DFT results

Calculations on TlCuSb2Te4 (R3m) with r2SCANh yield a calculated band gap of 0.85 eV.
With DFT-HSE06, we obtain for triclinic Au2SbAsTe2 (P1) a calculated band gap of 0.00 eV.
Calculations on monoclinic TiHf3Pb4O12 (Pm) with DD-r2SCANH with spin-orbit coupling yield a calculated band gap of 4.16 eV.
With DFT-HSE06, we obtain for rhombohedral Ba3SiO (R-3) a calculated band gap of 0.00 eV. Measurements on Ba3SiO (orthorhombic inverse perovskite, Pnma) find a band gap of 0.62 eV (ceramic, 300 K, diffuse reflectance).
Calculations on tetragonal AgRb2SbTe4 (I-42m) with DFT-HSE06 yield a calculated band gap of 1.02 eV.
Calculations on triclinic La2Pb4O7 (P-1) with DFT-HSE06 yield a calculated band gap of 2.39 eV.
With DFT-HSE06, we obtain for AsTe2 (P-3m1) a calculated band gap of 0.49 eV.
Calculations on orthorhombic Zn2CdTeIBr3 (Imm2) with DFT-HSE06 yield a calculated band gap of 2.52 eV.
Calculations on orthorhombic Bi9Te (Pmma) with r2SCAN+rVV10 yield a calculated band gap of 0.00 eV.
Calculations on monoclinic AlGaZnGeN4 (Pc) with DFT-HSE06 yield a calculated band gap of 3.72 eV.
Calculations on SiB2S3 (R-3) with DFT-HSE06 yield a calculated band gap of 0.00 eV.
With DFT-r2SCAN, we obtain for monoclinic RhRuZrY4N (C2) a calculated band gap of 0.00 eV.
Calculations on orthorhombic TaON (Pca2_1) with DFT-HSE06 yield a calculated band gap of 3.24 eV. In experiments on TaON (P21/c), the band gap is 2.5 eV (approximate value).
Calculations on Ag3In2O4 (R-3m) with DFT-r2SCAN yield a calculated band gap of 0.00 eV.
Calculations on rhombohedral MoAs2Te2 (R3m) with r2SCAN+rVV10 yield a calculated band gap of 0.63 eV.
Calculations on tetragonal BiSnMgBa (I4/mmm) with r2SCAN+rVV10 yield a calculated band gap of 0.00 eV.
With DFT-HSE06, we obtain for trigonal CrAgP2S6 (P312) a calculated band gap of 1.84 eV. Experiment gives CrAgP2S6 (P2/c) an optical gap of 1.32 eV (300 K, absorption onset from transmission and reflection).
Calculations on monoclinic TiAl2O5 (Cm) with DFT-HSE06 yield a calculated band gap of 4.72 eV.
Calculations on rhombohedral Si13C12N (R3) with DFT-r2SCAN yield a calculated band gap of 0.00 eV.
With DFT-r2SCAN, we obtain for rhombohedral Ca2NaC6S2 (R3m) a calculated band gap of 0.00 eV.
Calculations on hexagonal Ta3MgB8 (P6/mmm) with DFT-r2SCAN yield a calculated band gap of 0.00 eV.
Calculations on monoclinic MgCa4O5 (C2/m) (no spin) with r2SCAN+U yield a calculated band gap of 4.47 eV.
Calculations on orthorhombic ZrO2 (Pbca) with HSE06 with spin-orbit coupling yield a calculated band gap of 5.44 eV. Measurements on ZrO2 (P21/c) find a band gap of 5.5 eV.
With HSEsol, we obtain for Re2GaAlSi2 (P4mm) a calculated band gap of 0.81 eV.
Calculations on rhombohedral HfSBr (R3m) with r2SCAN+rVV10 yield a calculated band gap of 0.00 eV.
Calculations on PdPt4S5 (P42/mmc) with DFT-HSE06 yield a calculated band gap of 1.38 eV.
Calculations on orthorhombic Be2B2O5 (Pna2_1) with DD-r2SCANH yield a calculated band gap of 12.05 eV.
Calculations on rhombohedral ThB2C (R-3m) with r2SCAN+rVV10 yield a calculated band gap of 0.00 eV.
With r2SCAN+U, we obtain for orthorhombic VMnAgO5 (Pbam) a calculated band gap of 0.62 eV.
Calculations on monoclinic ClF8P (C2/c) with DFT-HSE06 yield a calculated band gap of 5.70 eV.
With DFT-HSE06, we obtain for monoclinic Sn2TeSe (P2_1/m) a calculated band gap of 0.96 eV.
With DFT-r2SCAN, we obtain for Ag3Sb3Te2 (P4/mmm) a calculated band gap of 0.00 eV.